Simulation summary

compound, symmetry, case, expt., method, remark, computed band gap [eV]
(11-20) ordered Hg0.5Zn0.5S surface, "R3m, rhombohedral", d_slab = 5.9 Å, -, GLLB-SC, -, 2.81
(110) theta-alumina surface, -, d_slab = 11.4 Å, "bulk Al2O3 (θ, C2/m): band gap = 7.4 eV", DFT-PBE, -, 3.27
(010) YScInN3 surface, "Imm2, orthorhombic", d_slab = 4.7 Å, -, DFT-PBE, -, 1.38
(110) CsCl-type cesium bromide surface, -, d_slab = 15.0 Å, bulk CsBr (Pm-3m): band gap = 7.3 eV, PBE+D3(BJ), -, 4.10
WS3 (tungsten trisulfide), "P4/ncc, tetragonal", "two-dimensional crystal, 2 monolayers", -, HSE06@PBE, -, 1.58
ZrTiPd2Sn2, P-4m2, -, -, RPBE, -, 0.48
AgHF2, R-3m, "(11-20) surface, 9.3 Å film", -, HSE03, -, 3.49
(100) PtPdGe2 surface, "Pmn21, orthorhombic", d_slab = 7.3 Å, -, DFT-r2SCAN, -, 0.00
ordered In0.25Ga0.25Al0.5P0.75As0.25, "Ima2, orthorhombic", -, -, DFT-PBE, -, 1.22
CdZnCl4, -, sheet, -, DFT-HSE06, -, 5.50
Mo2C (dimolybdenum carbide), "P-3m1, trigonal", -, "Mo2C (hexagonal, L'3 type, P63/mmc): band gap = 0 eV (a metal, no gap)", DFT-PBEsol, -, 0.00
ScInO3, "R-3, rhombohedral", -, -, DFT-HSE06, -, 4.92
CsCNS, Pnma, "(100) surface, 4.0 Å film", -, DFT-PBEsol, -, 4.36
(11-20) In3PAsSb surface, "P3m1, trigonal", d_slab = 8.7 Å, -, DFT-HSE06, -, 1.55
Zn6Te3S2Se, "P-4m2, tetragonal", -, -, DFT-PBEsol, -, 0.91
ScBiSb2Se3Te3, "Pm, monoclinic", "two-dimensional crystal, 1 ML", -, PBE+D3(BJ), -, 0.84
(0001) A-lanthanum oxide surface, -, d_slab = 18.1 Å, bulk La2O3 (P-3m1): band gap = 5.34 eV (optical spectra), DFT (LDA), -, 3.85
InGaSe2, P3m1, "sheet, 2 layers", -, PBE0@PBE, -, 2.37
trirutile magnesium tantalate, -, -, "optical gap = 4.28 eV (at an unstated temperature, from the absorption edge in transmission, on a single crystal)", DFT (LDA), -, 2.73
3R-tungsten disulfide, -, "two-dimensional crystal, 1 ML", "WS2 (R3m): optical gap = 2.0 eV (nanostructure, 1 layer, 295 K, photoluminescence)", HSE03, -, 2.28
ordered In0.75Ga0.25Te0.5Se0.5, "Cm, monoclinic", "two-dimensional crystal, 1 ML", -, r2SCAN+D4, -, 1.62
ordered Hg0.8Zn0.2S, "R3m, rhombohedral", -, -, r2SCAN+D3(BJ), doubtful: so small a gap may close between the k-points, 0.06
Sc2InN3, "C2/m, monoclinic", -, -, DFT (LDA), -, 0.74
ordered Ga0.8Al0.2As0.8Sb0.2, "Cm, monoclinic", -, -, DFT-r2SCAN, -, 0.83
ordered GeS0.5Se0.5, "Pmc21, orthorhombic", -, "GeS0.5Se0.5 (alloy, Pnma): band gap = 1.38 eV (polarised absorption and photoreflectance)", HSE06@PBE, -, 1.35
YF3 (yttrium fluoride), "Pm-3m, cubic", -, -, DFT-PBE, -, 7.31
Li3PSe2S2, "Fmm2, orthorhombic", -, -, GW (G0W0@PBEsol), -, 3.83
NaCl-type rubidium hydride, -, -, "band gap = 4.91 eV (powder, optical transmission)", HSE06@PBE, -, 3.82
FeIrAl2, Fm-3m, "(110) surface, 6.2 Å film", -, DFT-PBEsol, -, 0.00
PtP2SnSe6, C2, "sheet, 1 layer", -, DFT (LDA), -, 0.95
ZnRh2O4 (zinc rhodium oxide), "Fd-3m, cubic", -, "band gap = 2.2 eV (spinel, approximate)", DFT-HSE06, -, 3.01
LaSi2NbO8, I-4m2, "(100) surface, 3.4 Å film", -, HSE06@PBE, -, 3.49